DFT results

Formula & Space group & Case & Theory & Remark & Result & measured \\
\hline
trigonal Ba3SrRu2O9 & P-3m1 & - & r2SCAN & - & 298 K rms displacement ⟨u_c²⟩^(1/2) of oxygen atoms 0.111 Å; √⟨u_⊥c²⟩ of O at 298 K 0.106 Å & - \\
tetragonal CuInGa4Se8 & P-42m & - & r2SCAN and r2SCAN+rVV10 & - & clamped-ion dielectric permittivity ε(∞) 7.91; ε_ionic 3.22; refractive index n 2.81; birefringence 0.040; sub-bandgap reflectance 0.226; clamped-ion polarisability 56.3 Å³ per formula unit & - \\
orthorhombic BaMgZnS3 & Cmcm & - & r2SCAN & - & single-axis rms displacement u_rms (Ba, 0 K) 0.042 Å; single-axis rms displacement u_rms (Mg, 0 K) 0.062 Å; single-axis rms displacement u_rms (Zn, 0 K) 0.046 Å; single-axis rms displacement u_rms (S, 0 K) 0.053 Å & - \\
anti-Ruddlesden-Popper Ca4Sb2O & - & - & r2SCAN and r2SCAN+rVV10 & - & clamped-ion dielectric permittivity ε(∞) 7.71; ε_ionic 14.2; refractive index n 2.78; birefringence 0.105; sub-bandgap reflectance 0.221; clamped-ion polarisability 29.1 Å³ per formula unit & - \\
trigonal cobalt(II) fluorosulfate & P-3 & - & r2SCAN+U+rVV10 and HSE06 & - & clamped-ion dielectric permittivity ε(∞) 2.32; ε_ionic 1.65; refractive index n 1.52; birefringence 0.075; sub-bandgap reflectance 0.043; clamped-ion polarisability 10.4 Å³ per formula unit & - \\
orthorhombic Ca5Te4Se & Immm & at 600 K & r2SCAN+rVV10 & - & cubic-to-harmonic force ratio in percent at classical thermal displacements 29; percentage contribution of four-phonon processes to the scattering of heat-carrying phonons 16; coherences' conductivity κC as a percentage of total lattice thermal conductivity 8 & - \\
langasite-type Ba3Ga2Ge4O14 & - & - & r2SCAN & - & clamped-ion dielectric permittivity ε(∞) 3.41; ε_ionic 6.83; refractive index n 1.85; birefringence 0.005; sub-bandgap reflectance 0.089; clamped-ion polarisability 34.3 Å³ per formula unit & - \\
orthorhombic Sr3Rh8B6 & Fmmm & - & r2SCAN with spin–orbit coupling & The undoped crystal's own electrons and holes change the coefficient by 10 μV/K or more up to 10²¹ per cm³ at 300 K, up to 10²¹ at 600 K and up to 10²¹ at 900 K, and the second set's often at heavier doping and lower temperature too. Those values, of which some even have their sign reversed, hang on the overlap, and on giving electrons and holes the same relaxation time. r2SCAN can close a real gap. HSE06 gives these bands no gap & Sc (undoped, 300 K) 5 uV/K; Sc (undoped, 600 K) 12 uV/K; Sc (undoped, 900 K) 17 uV/K & - \\
La2Te4O11 & C2/c & at 300 K & r2SCAN & - & κ-weighted median phonon group velocity for transport along the least conductive direction 1.3 km s⁻¹; median heat-carrier lifetime in the least thermally conductive direction 11 ps & - \\
BaCa2(CO3)2F2 & Cmcm & - & r2SCAN & - & static dielectric constant 8.0 & - \\
orthorhombic K2CuVS4 & Fddd & - & r2SCAN+rVV10 and r2SCAN & - & main Raman peak position 420 cm^-1; integrated intensity of the strongest Raman line as a percentage of the total 45; scattering efficiency of the strongest Raman line 2200 ×10⁻⁹ per cm per sr; differential Raman cross section per unit volume summed over all lines 4800 ×10⁻⁹ per cm per sr; mean ε∞ 4.85 & - \\
monoclinic Pb3Zr2TiO9 & Cm & - & r2SCAN & has imaginary modes & wavenumber of the most imaginary phonon mode -49 cm^-1; upper limit of the phonon spectrum 806 cm^-1; highest LO phonon frequency at Γ 734 cm^-1 & - \\
Sn3O4 & Pbam & - & r2SCAN & without LO-TO splitting & top zone-centre optical mode 625 cm^-1 & Sn3O4 (monoclinic, P21/c): highest zone-centre phonon 700 cm⁻¹ (film, 295 K, Raman) \\
MgAg4Zn4 & I4/mmm & - & r2SCAN & - & median phonon energy weighted by contribution to the resistivity at 77 K 9.8 meV & - \\
rhombohedral copper indium sulfide & R3m & holes & r2SCAN with spin–orbit coupling & The undoped crystal's own electrons and holes change the coefficient by 10 μV/K or more up to 10²⁰ per cm³ at 300 K, up to 10²⁰ at 600 K and up to 10²¹ at 900 K, and the second set's often at heavier doping and lower temperature too. Those values, of which some even have their sign reversed, hang on the overlap, and on giving electrons and holes the same relaxation time. r2SCAN can close a real gap. HSE06 gives these bands a gap of 0.02 eV & maximum S²σ/τ at 600 K for abs(S) ≥ 100 μV/K 20 ×10¹⁰ W/(m K² s) & - \\
sulvanite-type copper vanadium telluride & - & - & r2SCAN+rVV10 & - & phonon free energy at 50 K 27 meV per atom; phonon free energy at 100 K 21 meV per atom; phonon free energy at 200 K -1 meV per atom; phonon free energy at 298 K -35 meV per atom; phonon free energy at 600 K -183 meV per atom; phonon free energy at 1000 K -438 meV per atom & - \\
orthorhombic Ba2IrO5 & Pnma & at 300 K & r2SCAN & - & median free path of the heat carriers 13 nm; median heat-carrier speed 2.2 km s⁻¹; median relaxation time of heat-carrying phonons 5.9 ps & - \\
MgCr2O6 & Amm2 & - & r2SCAN+U and HSE06 & - & highest polar longitudinal optical phonon frequency 1115 cm^-1 & - \\
rhombohedral BaHgO2 & R-3m & at 300 K & r2SCAN & - & κL along a 6.0 W m⁻¹ K⁻¹; lattice contribution to the b-axis thermal conductivity 6.0 W m⁻¹ K⁻¹; lattice thermal conductivity along the c axis 9.9 W m⁻¹ K⁻¹ & - \\
cubic NbGe & P213 & - & r2SCAN & - & single-axis rms displacement u_rms (Nb, 298 K) 0.063 Å; single-axis rms displacement u_rms (Ge, 298 K) 0.075 Å & - \\
wurtzite-stannite Cu2HgGeS4 & Pmn21 & - & r2SCAN with spin–orbit coupling & The undoped crystal's own electrons and holes change the coefficient by 10 μV/K or more up to 10¹⁹ per cm³ at 600 K and up to 10²⁰ at 900 K, and the second set's often at heavier doping and lower temperature too. Those values, of which some even have their sign reversed, hang on the gap, and on giving electrons and holes the same relaxation time. r2SCAN usually makes a gap too narrow. HSE06 gives these bands a gap of 1.18 eV & intrinsic conductivity per unit relaxation time (σ/τ) at T = 300 K 0.0017 ×10¹⁸ per Ω m s; intrinsic conductivity per unit relaxation time (σ/τ) at T = 600 K 0.14 ×10¹⁸ per Ω m s; intrinsic conductivity per unit relaxation time (σ/τ) at T = 900 K 0.77 ×10¹⁸ per Ω m s & - \\
AgGaSnSe4 & I-4 & - & r2SCAN and r2SCAN+rVV10 & - & clamped-ion dielectric permittivity ε(∞) 7.60; ε_ionic 2.71; refractive index n 2.76; birefringence 0.048; sub-bandgap reflectance 0.219; clamped-ion polarisability 30.4 Å³ per formula unit & - \\
8H hexagonal barium manganite & - & - & r2SCAN+U and HSE06 & - & static dielectric constant 23.0 & - \\
orthorhombic Na4BaCl6 & Cmcm & at 300 K & r2SCAN+rVV10 & - & frequency at 50% cumulative lattice thermal conductivity for 100 nm grains 67 cm^-1; frequency at 90% cumulative lattice thermal conductivity for 100 nm grains 145 cm^-1 & - \\